Calculated properties

non-SCC DFTB+LJ (tight binding) gives a 2D sheet of MoS<sub>2</sub> (isotropic in-plane strain of +1%) a calculated band gap of 0.00 eV.
GW (G0W0@PBE) gives AlBN<sub>2</sub> in No. 156 a calculated band gap of 5.70 eV.
HSE06@PBE gives α-Si<sub>3</sub>N<sub>4</sub> ((0001)-plane biaxial strain: -3.6%, cell clamped out of plane) a calculated band gap of 6.60 eV. As measured, unstrained Si3N4 (P31c) has an optical gap of 5.6 eV (powder, diffuse reflectance edge).
PBE0 predicts that 2H-PbI<sub>2</sub> ((0001) plane strained biaxially by -3%) has a calculated band gap of 3.60 eV. Measurements on unstrained PbI2 (P-3m1) find a band gap of 2.3 eV.
WC predicts that Sn<sub>2</sub>Cu<sub>3</sub>Ni<sub>3</sub> in No. 160 (6 GPa) has a calculated band gap of 0.00 eV.
GGA-PBE gives Ta<sub>2</sub>LiKO<sub>6</sub> in No. 146 (6 GPa) a calculated band gap of 2.96 eV.
LDA predicts that InBP2 in P3m1 (+3% uniaxial strain along [0001], other dimensions held) has a calculated band gap of 0.00 eV.
LDA gives BiCuOTe in No. 129 ((001) plane strained biaxially by +1%) a calculated band gap of 0.00 eV. In the lab, unstrained BiCuOTe (P4/nmm) shows a band gap of 0.4 eV (approximate value).